## SiO2 in Fd-3m, +1% (111) biaxial strain
Tersoff (force field) results
remark: without LO-TO splitting
maximum zone-center phonon frequency (no LO-TO splitting): 1228 cm⁻¹
lab value: unstrained SiO2 (rutile (stishovite), P42/mnm): highest zone-centre phonon 967 cm⁻¹ (Raman scattering)

## B2 InY, lattice parameters set to MgY values
r2SCAN meta-GGA results
remark: without LO-TO splitting
maximum zone-center phonon frequency (no LO-TO splitting): 119 cm⁻¹

## GaB3P4 in P-43m
SCAN results
remark: without LO-TO splitting
maximum zone-center phonon frequency (no LO-TO splitting): 722 cm⁻¹

## Co2Ni in Cm
EAM (force field) results
remark: without LO-TO splitting
maximum zone-center phonon frequency (no LO-TO splitting): 317 cm⁻¹

## Na2MgZnAs2 in P-4m2, (001) plane strained biaxially by +2%, remaining dimensions unchanged
PET-MAD-S 1.6 (machine-learned potential) results
remark: without LO-TO splitting
maximum zone-center phonon frequency (no LO-TO splitting): 302 cm⁻¹

## gamma-CuBr in F-43m, +1% strain applied along the [111] axis
PET-OMAD-S (machine-learned potential) results
remark: without LO-TO splitting
maximum zone-center phonon frequency (no LO-TO splitting): 144 cm⁻¹
lab value: unstrained CuBr (F-43m): highest zone-centre phonon 138 cm⁻¹ (single crystal, 80 K, Raman)

## MgCd2SeTe2 in Cm
MACE-MPA-0+D3(BJ) (machine-learned potential) results
remark: without LO-TO splitting
maximum zone-center phonon frequency (no LO-TO splitting): 276 cm⁻¹

## NaLaZr2O6 in Imm2, +2% strain applied along the [010] axis
DFT (PBEsol) results
remark: without LO-TO splitting
maximum zone-center phonon frequency (no LO-TO splitting): 778 cm⁻¹

## MgScSe2I in I-4m2, +2.25% shear strain between [001] and [100]
DFT (PBEsol) results
remark: without LO-TO splitting
maximum zone-center phonon frequency (no LO-TO splitting): 294 cm⁻¹

## Cd2Mg2S3Te in Pmmm
SevenNet-l3i5 (machine-learned potential) results
remark: without LO-TO splitting
maximum zone-center phonon frequency (no LO-TO splitting): 247 cm⁻¹

## Pt8GeSi7 in Pm
MACE-MPA-0 (machine-learned potential) results
remark: without LO-TO splitting
maximum zone-center phonon frequency (no LO-TO splitting): 369 cm⁻¹

## PdCd3 in Pm-3m
vdW-DF2 results
remark: without LO-TO splitting
maximum zone-center phonon frequency (no LO-TO splitting): 142 cm⁻¹

## SrHf3O6 in P4/mmm
MACE-MPA-0 (machine-learned potential) results
remark: without LO-TO splitting
maximum zone-center phonon frequency (no LO-TO splitting): 741 cm⁻¹

## InBNP in P-6m2
PET-OMAD-S+D3(BJ) (machine-learned potential) results
remark: without LO-TO splitting
maximum zone-center phonon frequency (no LO-TO splitting): 761 cm⁻¹

## NaTaS3 in R3c
DFT (PBEsol) results
remark: without LO-TO splitting
maximum zone-center phonon frequency (no LO-TO splitting): 474 cm⁻¹

## ScInBN3 in P-3m1
DFT (PBE) results
remark: without LO-TO splitting
maximum zone-center phonon frequency (no LO-TO splitting): 720 cm⁻¹

## Pt3NiGe2Si2 in Pm
SevenNet-l3i5 (machine-learned potential) results
remark: without LO-TO splitting
maximum zone-center phonon frequency (no LO-TO splitting): 318 cm⁻¹

## InSb-I, (001) plane strained biaxially by +3%, remaining dimensions unchanged
DFT-LDA results
remark: without LO-TO splitting
maximum zone-center phonon frequency (no LO-TO splitting): 165 cm⁻¹
lab value: unstrained InSb (zincblende, F-43m): highest zone-centre phonon 179.6 cm⁻¹ (300 K, polarized micro-Raman)

## In2GeSiO7 in Pm
SevenNet-0 (machine-learned potential) results
remark: without LO-TO splitting
maximum zone-center phonon frequency (no LO-TO splitting): 954 cm⁻¹

## W4Mo in R-3m, +1% (0001) biaxial strain
EAM (force field) results
remark: without LO-TO splitting
maximum zone-center phonon frequency (no LO-TO splitting): 251 cm⁻¹

## Fe2PtNi5 in Pmmm
EAM (force field) results
remark: without LO-TO splitting
maximum zone-center phonon frequency (no LO-TO splitting): 304 cm⁻¹

## MoWTe4 in P-6m2
rVV10 results
remark: without LO-TO splitting
maximum zone-center phonon frequency (no LO-TO splitting): 271 cm⁻¹

## Ga6PN5 in P31m
DFT (PBEsol) results
remark: without LO-TO splitting
maximum zone-center phonon frequency (no LO-TO splitting): 647 cm⁻¹

## rutile GeO2, -2.4% strain applied along the [001] axis
DFT (PBEsol) results
remark: without LO-TO splitting
maximum zone-center phonon frequency (no LO-TO splitting): 823 cm⁻¹
lab value: unstrained GeO2 (rutile-type, P42/mnm): highest zone-centre phonon 873 cm⁻¹ (300 K, micro-Raman spectroscopy)

## Al4P3As in Pmm2
r2SCAN meta-GGA results
remark: without LO-TO splitting
maximum zone-center phonon frequency (no LO-TO splitting): 441 cm⁻¹

## IrCo3GeSi3 in R3, at 10 GPa
r2SCAN meta-GGA results
remark: without LO-TO splitting
maximum zone-center phonon frequency (no LO-TO splitting): 439 cm⁻¹

## ZrNbO4 in P2_1
DFT-LDA results
remark: without LO-TO splitting
maximum zone-center phonon frequency (no LO-TO splitting): 727 cm⁻¹

## In3AlO6 in R3
DFT (PBEsol) results
remark: without LO-TO splitting
maximum zone-center phonon frequency (no LO-TO splitting): 628 cm⁻¹

## Mg2SnTiO6 in P4/mmm
MACE-MPA-0 (machine-learned potential) results
remark: without LO-TO splitting
maximum zone-center phonon frequency (no LO-TO splitting): 843 cm⁻¹

## Ti2CN in P4/mmm
GFN1-xTB (tight binding) results
remark: without LO-TO splitting
maximum zone-center phonon frequency (no LO-TO splitting): 503 cm⁻¹

## Ba2GaPO6 in Pmm2
PET-OMAD-S (machine-learned potential) results
remark: without LO-TO splitting
maximum zone-center phonon frequency (no LO-TO splitting): 943 cm⁻¹

## ThRh2Si2 in I4/mmm, (100) plane strained biaxially by +2.4%, remaining dimensions unchanged
DFT (PBEsol) results
remark: without LO-TO splitting
maximum zone-center phonon frequency (no LO-TO splitting): 362 cm⁻¹